First-principles data

We ran GGA-PBEsol on trigonal Ga₃AlBa₄Si₄H₄ (P3m1) and found that its volume per atom is 20.0 Å³ per atom.

When hexagonal BiGaInCl (P6₃mc) is calculated with PBE+D3(BJ), the volume per atom is 31.6 Å³ per atom.

When tetragonal TiBaO₃ (P4mm) is calculated with MACE-MPA-0 (machine-learned potential), the volume per atom is 13.4 Å³ per atom. Experimentally, it has a volume of 12.81 Å³/atom (298 K, diffraction).

When tetragonal Bi₆InTl₅ (I4/mmm) is calculated with GGA-PBEsol, the volume per atom is 29.6 Å³ per atom.

We ran PET-OMat-S (machine-learned potential) on W2GeSi3 (Imma) and found that its volume per atom is 14.1 Å³ per atom.

When Ga2Al3P5 (I-4m2) (at 1.5 GPa) is calculated with SCAN, the volume per atom is 20.0 Å³ per atom.

When ScNbTe4 (P-6m2) is calculated with PBE+D3(BJ), the volume per atom is 27.0 Å³ per atom.

When trigonal Zn₂CaAs₂ (P3̄m1) is calculated with PBE+D3(BJ), the volume per atom is 20.3 Å³ per atom. Measurements on it find a volume of 21.03 Å³/atom (diffraction).

We ran GGA-PBEsol on TiMoH (Cm) (-1% uniaxial strain along [001]) and found that its volume per atom is 11.0 Å³ per atom.

When SnHfO4 (Cmmm) is calculated with CHGNet 0.3.0 (machine-learned potential), the volume per atom is 12.7 Å³ per atom.

We ran r2SCAN+D3(BJ)-ATM on tetragonal LaSi₂TaO₈ (I4̄m2) and found that its volume per atom is 11.7 Å³ per atom.

When orthorhombic Zr₃Si₃N₈ (Imm2) is calculated with GGA-PBE, the volume per atom is 11.9 Å³ per atom.

We ran GGA-PBEsol on tetragonal NbTaSrLi₂O₇ (P4/mmm) and found that its volume per atom is 11.7 Å³ per atom.

We ran SevenNet-0 (machine-learned potential) on rhombohedral MnCdSSe (R3m) (under biaxial strain of +2% in the (0001) plane) and found that its volume per atom is 21.2 Å³ per atom.

When triclinic V₄BiLiO₁₂ (P1̄) (at 5 GPa) is calculated with r²SCAN, the volume per atom is 11.3 Å³ per atom.

We ran PET-MAD-S 1.6+D3(BJ) (machine-learned potential) on marcasite-type RuSb2 (Pnnm) (-2.4% biaxial strain in the (001) plane) and found that its volume per atom is 20.4 Å³ per atom. Experimentally, unstrained RuSb2 (Pnnm) has a volume of 21.05 Å³/atom (diffraction).

We ran LDA on willemite-II Si₃N₄ and found that its volume per atom is 9.4 Å³ per atom. In the lab, Si3N4 (P63/m) shows a volume of 10.40 Å³/atom (295 K, diffraction).

We ran LDA on orthorhombic AlGaInAs₃ (Imm2) and found that its volume per atom is 24.2 Å³ per atom.

When tetragonal TiZrSe₄ (P4̄m2) (at 3 GPa) is calculated with GGA-PBEsol, the volume per atom is 21.2 Å³ per atom. Measurements on TiZrSe4 (P2/m) at ambient pressure find a volume of 23.13 Å³/atom (diffraction).

We ran GGA-PBE on β-TeO₃ (at 5 GPa) and found that its volume per atom is 11.6 Å³ per atom. As measured, TeO3 (R-3c) at ambient pressure has a volume of 11.35 Å³/atom (diffraction).

When trigonal In₃NiPd (P3m1) (uniaxial strain ε = -0.75% along [112̄0]) is calculated with GGA-PBEsol, the volume per atom is 18.5 Å³ per atom.

We ran non-SCC DFTB (tight binding) on alpha-quartz SiO₂ (P3₂21) (under biaxial strain of +3% in the (0001) plane) and found that its volume per atom is 13.0 Å³ per atom. In experiments on unstrained SiO2 (P3221), the volume is 12.54 Å³/atom (diffraction).

When rhombohedral Ti₂MnCdO₆ (R3) is calculated with GGA-PBE, the volume per atom is 11.6 Å³ per atom.

We ran r²SCAN on monoclinic SnSi₅N₈ (Pm) and found that its volume per atom is 11.3 Å³ per atom.

When HfZr4N5 (R-3m) (-1% biaxial strain in the (0001) plane) is calculated with GGA-PBE, the volume per atom is 11.9 Å³ per atom.

We ran SevenNet-0 (machine-learned potential) on ε-FeSi (P213) (-1.5% uniaxial strain along [111]) and found that its volume per atom is 10.9 Å³ per atom.

We ran PET-OMat-S (machine-learned potential) on cubic IrSi (P2₁3) and found that its volume per atom is 13.6 Å³ per atom. In experiments on IrSi (Pnma), the volume is 13.99 Å³/atom (diffraction).

We ran GGA-PBEsol on rhombohedral CdBe₃S₂Se₂ (R3m) and found that its volume per atom is 17.9 Å³ per atom.

When trigonal Sn₂CGe (P3m1) is calculated with MACE-MPA-0 (machine-learned potential), the volume per atom is 22.2 Å³ per atom.

We ran PET-OMAD-S+D3(BJ) (machine-learned potential) on cubic Mg₂SiO₄ (Fd3̄m) (uniaxial strain ε = -1% along [001]) and found that its volume per atom is 9.2 Å³ per atom. In the lab, unstrained Mg2SiO4 (Fd-3m) shows a volume of 9.36 Å³/atom (diffraction).

When beta-AlCo is calculated with LAK, the volume per atom is 11.5 Å³ per atom.

We ran PET-MAD-S 1.6+D3(BJ) (machine-learned potential) on orthorhombic Sc₂InN₃ (Immm) and found that its volume per atom is 11.6 Å³ per atom.